Calculations on monoclinic IrTa<sub>9</sub> (C2/m) (+2% strain along [010], no Poisson relaxation) with GGA-PBEsol yield a density of states N(E) averaged over approximately E<sub>F</sub> ± 0.2 eV of 0.908 states/eV per atom, a strain energy per atom of 6.479 meV per atom and a σ<sub>uniaxial</sub> (tensile > 0) of 6.073 GPa.

With DFT-LDA, we obtain for CoPt2Cu3 (Pmmm) (+1.5% biaxial strain in the (001) plane) a density of states N(E) averaged over approximately E<sub>F</sub> ± 0.2 eV of 0.738 states/eV per atom, a spin polarization around the Fermi energy of -45.28 %, a maximum spin magnetic moment on a single atom of 1.775 Bohr magnetons, a MAE density (easy axis if positive) of 1.291 MJ/m³, an orbital part of the moment on the most strongly magnetic element of 0.013 Bohr magnetons and a strain energy per atom of 6.179 meV per atom.

Calculations on Co4PdNi (Amm2) with EAM (force field) yield a lowest optical-branch frequency at the BZ center (negative for an imaginary mode) of 84.69 cm-1.

Experiment gives Ga2S3 (Cc) at ambient pressure a volume of 21.34 Å³/atom (294 K, diffraction). With PET-OMAD-S+D3(BJ) (machine-learned potential), we obtain for rhombohedral Ga<sub>2</sub>S<sub>3</sub> (R-3m) (at 1.5 GPa) a volume per atom of 17.1 Å3/atom.

Calculations on Rh2Pt7 (Fmmm) (on the lattice of Co2Pt7) with GGA-PBEsol yield a compression modulus of 348 GPa.

Calculations on MnCd2 (P4/mmm) (on the lattice of MnAl2) with PBEsol+DMFT yield a maximum long-time d-shell magnetic moment in the paramagnetic phase of 2.362 Bohr magnetons and an instantaneous d-shell moment (maximum over sites) of 2.772 Bohr magnetons.

Calculations on triclinic C<sub>10</sub>H<sub>14</sub>MgN<sub>4</sub>O<sub>8</sub> (P-1) (at 2 GPa) with OFR2 (remark: doubtful) yield a harmonic mean of the directional hole effective masses of 7.569 mₑ.

With PET-OMat-S (machine-learned potential), we obtain for orthorhombic Pd<sub>2</sub>Nb (Immm) a volume per atom of 16.0 Å3/atom.

With r²SCAN, we obtain for tetragonal ZrSc<sub>4</sub>N<sub>5</sub> (I4/m) (biaxial ε<sub>∥</sub> = -1%, (100) plane) a volume per atom of 11.3 Å3/atom.

Calculations on HfTiS2Se2 (P-3m1) (+1% biaxial strain in the (0001) plane) with r2SCAN+rVV10 yield a density of states N(E) averaged over approximately E<sub>F</sub> ± 0.2 eV of 0.209 states/eV per atom.

Calculations on tetragonal TaP (I4<sub>1</sub>md) (biaxial ε<sub>∥</sub> = +3%, (100) plane) with SCAN yield a volume per atom of 16.1 Å3/atom.

Calculations on monoclinic C<sub>6</sub>Cl<sub>2</sub>N<sub>4</sub>S<sub>2</sub> (P2<sub>1</sub>/c) (at 6 GPa) with HSE06+D3 yield a computed bandgap of 1.32 eV.

With MACE-MPA-0 (machine-learned potential), we obtain for monoclinic GaAlTa<sub>16</sub> (C2/m) (at 2.5 GPa) a volume per atom of 17.7 Å3/atom.

With PET-OMat-S (machine-learned potential), we obtain for orthorhombic AlHg<sub>2</sub>CsTe<sub>4</sub> (I222) (remark: without LO-TO splitting) an ω<sub>max</sub>(Γ) of 298 cm-1.

With GGA-PBEsol, we obtain for trigonal Mn<sub>2</sub>N (P-31m) (magnetic configuration: parallel) a volume per atom of 9.2 Å3/atom.

Calculations on trigonal W<sub>2</sub>SnO<sub>8</sub> (P-3m1) with N12 yield a relative permittivity ε<sub>r</sub> (electronic contribution, averaged over directions) of 3.109, an orientationally averaged refractive index in the long-wavelength limit of 1.763 and a double refraction (n<sub>e</sub> − n<sub>o</sub>) of -0.052.